{"formula": "ZrVAl2", "sg": "P4/mmm", "xc": "DFT (r2SCAN)", "intrinsic resistivity at 300 K [micro-ohm cm]": 20.9}
{"formula": "Ga2PBi", "sg": "I-42d", "xc": "DFT (r2SCAN)", "volume [Å³/atom]": 25.3}
{"formula": "ordered Cd0.25Hg0.25Zn0.5Te", "sg": "P-4m2", "xc": "r2SCAN+D4", "calculated energy band gap [eV]": 0.86}
{"formula": "ScPt2Zn3", "sg": "P6/mmm", "case": "biaxial ε_∥ = +0.5%, (0001) plane", "xc": "WC", "density of states within about 0.2 eV of the Fermi energy [states/eV per atom]": 0.553}
{"formula": "Zr2MoAu", "sg": "Fm-3m", "xc": "RPA@r2SCAN", "formation energy per atom [eV atom⁻¹]": -0.24}
{"formula": "TiNbCN", "sg": "P4/mmm", "xc": "DFT (r2SCAN)", "density of states within about 0.2 eV of the Fermi energy [states/eV per atom]": 0.373, "average Fermi velocity [10⁵ m/s]": 7.378, "arithmetic mean of the Voigt and Reuss shear moduli [GPa]": 197.5, "E_VRH [GPa]": 486.0, "second-order elastic constant C11 [GPa]": 547.3, "second-order elastic constant C12 [GPa]": 199.5, "measured": "TiNbCN (alloy, Fm-3m): Young's modulus 460 GPa (sound velocity)"}
{"formula": "B2NP", "sg": "P-4m2", "xc": "GFN1-xTB (tight binding)", "bulk modulus B [GPa]": 235}
{"formula": "Pt2AgS3", "sg": "P-3m1", "xc": "MACE-MPA-0 (machine-learned potential)", "second-order elastic constant C11 [GPa]": 118.7, "second-order elastic constant C12 [GPa]": 54.25, "second-order elastic constant C13 [GPa]": 36.97, "second-order elastic constant C33 [GPa]": 49.96, "second-order elastic constant C44 [GPa]": -0.08, "highest zone-center phonon frequency of the computed cell [cm-1]": 328.7}
{"formula": "TiSn3O8", "sg": "C222", "xc": "r2SCAN+D3(BJ)-ATM", "volume [Å³/atom]": 13.0}
{"formula": "BaIrCuZn", "sg": "R3m", "xc": "hybrid DFT (HSE06)", "remark": "without LO-TO splitting", "highest optical phonon frequency at Γ [cm-1]": 216}
{"formula": "GaBr2I", "sg": "C2/m", "case": "at 2 GPa", "xc": "HSE06+D3", "remark": "without LO-TO splitting", "highest optical phonon frequency at Γ [cm-1]": 319}
{"formula": "Ti2MoPd", "sg": "P4/mmm", "xc": "DFT (PBEsol)", "remark": "without LO-TO splitting", "highest optical phonon frequency at Γ [cm-1]": 317}
{"formula": "Ag5AlF8", "sg": "C2/m", "xc": "hybrid DFT (HSE06)", "calculated energy band gap [eV]": 2.41}
{"formula": "vacancy-ordered double perovskite Cs2TiBr6", "xc": "r2SCANh", "calculated energy band gap [eV]": 2.61, "measured": "band gap 1.8 eV (quasi-direct)"}
{"formula": "CaMgSe2", "sg": "P4/mmm", "xc": "hybrid DFT (HSE06)", "remark": "doubtful: it includes the strain energy of another functional's geometry", "mixing enthalpy with respect to Fm-3m MgSe and Fm-3m CaSe [meV/atom]": 70.21}
{"formula": "NaLuRuH6", "sg": "F-43m", "xc": "r2SCAN+D3(BJ)-ATM", "remark": "without LO-TO splitting", "highest optical phonon frequency at Γ [cm-1]": 1925}
{"formula": "SnC", "sg": "Imm2", "case": "on the lattice of GeC", "xc": "DFT (r2SCAN)", "frequency of the lowest Γ-point optical mode (negative values denote imaginary frequencies) [cm-1]": -36.03}
{"formula": "MgSnP2O8", "sg": "C2/m", "xc": "DFT (r2SCAN)", "remark": "without LO-TO splitting", "highest optical phonon frequency at Γ [cm-1]": 1245}
{"formula": "Zr3PdZn2", "sg": "P4mm", "xc": "r2SCAN+D3(BJ)-ATM+SOC", "formation energy per atom [eV atom⁻¹]": -0.39}
{"formula": "V2MoTi", "sg": "Immm", "xc": "PET-OMat-S (machine-learned potential)", "highest zone-center phonon frequency of the computed cell [cm-1]": 259.0}
{"formula": "Sr2BeAs2", "sg": "Cmc2_1", "case": "using the Sr2BeP2 cell parameters", "xc": "rMS-RPBEl", "density of states within about 0.2 eV of the Fermi energy [states/eV per atom]": 0.078}
{"formula": "ordered In0.5GaAl0.5NP", "sg": "Pm", "xc": "PET-MAD-S 1.6 (machine-learned potential)", "volume [Å³/atom]": 16.4}
{"formula": "HfCu2", "sg": "P6/mmm", "case": "+2.25% (0001) biaxial strain, out-of-plane dimension fixed", "xc": "DFT (PBEsol)", "remark": "doubtful", "elastic strain energy [meV/atom]": 16.30}
{"formula": "rock-salt SrSe", "sg": "Fm-3m", "xc": "PBEsol on HSE06 bands+SOC", "orientation-averaged electron mobility at 300 K [cm²/(V s)]": 49.55, "average electron mobility in the strained plane at 300 K [cm²/(V s)]": 49.55, "mobility of electrons along the normal to the strained plane at T = 300 K [cm²/(V s)]": 49.55}
{"formula": "BaSrPI", "sg": "R3m", "xc": "DFT (LDA)", "volume [Å³/atom]": 34.4}
{"formula": "Al3W2Mo", "sg": "P2/m", "xc": "hybrid DFT (HSE06)", "frequency of the lowest Γ-point optical mode (negative values denote imaginary frequencies) [cm-1]": 78.86}
{"formula": "MgCdSe2", "sg": "Cm", "xc": "hybrid DFT (HSE06)", "volume [Å³/atom]": 27.6}
{"formula": "Zr6WPt", "sg": "I4/mmm", "case": "3 GPa", "xc": "DFT (r2SCAN)", "volume [Å³/atom]": 20.2}
{"formula": "SrCaAuSb", "sg": "F-43m", "case": "on the lattice of SrCaAuBi", "xc": "HISS+SOC", "calculated energy band gap [eV]": 0.55}
{"formula": "Tl2SiSe3", "sg": "P-1", "case": "biaxial ε_∥ = -0.8%, (001) plane", "xc": "DFT (r2SCAN)", "elastic strain energy [meV/atom]": 0.422, "mean biaxial stress (tension positive) [GPa]": -0.267}
{"formula": "Mg2Si2PSbAs2", "sg": "C2", "case": "-1.5% biaxial strain in the (001) plane", "xc": "DFT (PBEsol)", "volume [Å³/atom]": 23.6}
{"formula": "PdSiS4", "sg": "C2/m", "xc": "r2SCAN+rVV10", "remark": "doubtful", "m_e* [m_e]": 0.41}